Computed values

We ran optB88-vdW on trigonal Hf2TiS6 (No. 164) (under biaxial strain of +1.6% in the (0001) plane, other dimensions fixed) and found that its calculated band gap E_g is 0.36 eV.

We ran DFT (PBE) on monoclinic SiGe5P8 (No. 6) and found that its calculated density is 3.250 g/cm^3, its average nearest-neighbour interatomic distance is 2.330 Å, its cell parameter a is 9.886 Å, its b is 3.803 Å, its cell length c is 9.957 Å and its conventional-cell β is 119.3 deg.

We ran DFT (PBEsol) on cubic Ga4SbN3 (No. 215) and found that its mean atomic volume is 15.0 A^3/atom.

When tetragonal K6O2BrI (No. 123) is calculated with DFT (PBEsol), the m_h* (harmonic average over directions) is 1.242 m_e.

We ran PBE+U on monoclinic EuAlO2Br (No. 12) and found that its cell parameter a is 9.768 Å, its b is 3.808 Å, its cell length c is 10.35 Å and its conventional-cell β is 102.0 deg.

We ran GLLB-SC on BeZnSeTe (P3m1) and found that its calculated band gap E_g is 2.31 eV.

When trigonal Cd3Hg5S8 (No. 156) is calculated with DFT (PBEsol), the mean atomic volume is 25.3 A^3/atom.

We ran revPBE on rock-salt niobium nitride and found that its density of states within about 0.2 eV of the Fermi energy is 0.465 states/eV per atom, its average Fermi velocity is 8.501 10⁵ m/s, its arithmetic mean of the Voigt and Reuss shear moduli is 120.4 GPa, its E_VRH is 318.3 GPa, its elastic constant C11 is 619.3 GPa and its elastic constant C12 is 138.1 GPa. When NbN (Fm-3m) is measured, the shear modulus is 165 GPa (Voigt average of elastic constants measured by neutron scattering), the Young's modulus is 400 GPa (sound velocity), the C11 is 608 GPa (295 K, neutron scattering) and the C12 is 134 GPa (295 K, neutron scattering).

When rhombohedral KCu3O2 (No. 166) is calculated with SevenNet-l3i5 (machine-learned potential), the mean atomic volume is 17.4 A^3/atom.

When trigonal K2NaCl3 (No. 164) (-1.5% equibiaxial strain in (0001)) is calculated with DFT (PBEsol), the mean atomic volume is 27.0 A^3/atom.

When orthorhombic Si7C (No. 38) (-3.6% equibiaxial strain in (001)) is calculated with GFN1-xTB (tight binding), the mean atomic volume is 18.4 A^3/atom.

When trigonal HfSn3S7Se (No. 156) is calculated with SevenNet-0+D3(BJ) (machine-learned potential), the enthalpy of formation is -0.81 eV atom⁻¹.

When orthorhombic PdNi3Ti2Si2 (No. 25) is calculated with DFT (PBE), the enthalpy of formation is -0.59 eV atom⁻¹.

We ran SevenNet-l3i5 (machine-learned potential) on monoclinic Ti4PtSi3 (No. 6) (uniaxial [001] strain of +3%, laterally clamped) and found that its energy difference ΔE with respect to the unstrained lattice is 7.562 meV atom⁻¹ and its uniaxial stress (+ tensile, − compressive) is 5.077 GPa.

We ran GFN1-xTB (tight binding) on SiC (P63mc) (+1.6% biaxial strain in the (0001) plane, other dimensions held) and found that its calculated direct band gap is 2.979 eV. When unstrained SiC (3C, F-43m) is measured, the smallest direct gap is 5.8 eV (X5v-X1c critical point transition, assigned with band calculation, reflectivity).

We ran LDA+SOC on La3Tl (Pm-3m) (+1.5% biaxial strain in the (001) plane, other dimensions held) and found that its density of states within about 0.2 eV of the Fermi energy is 1.399 states/eV per atom.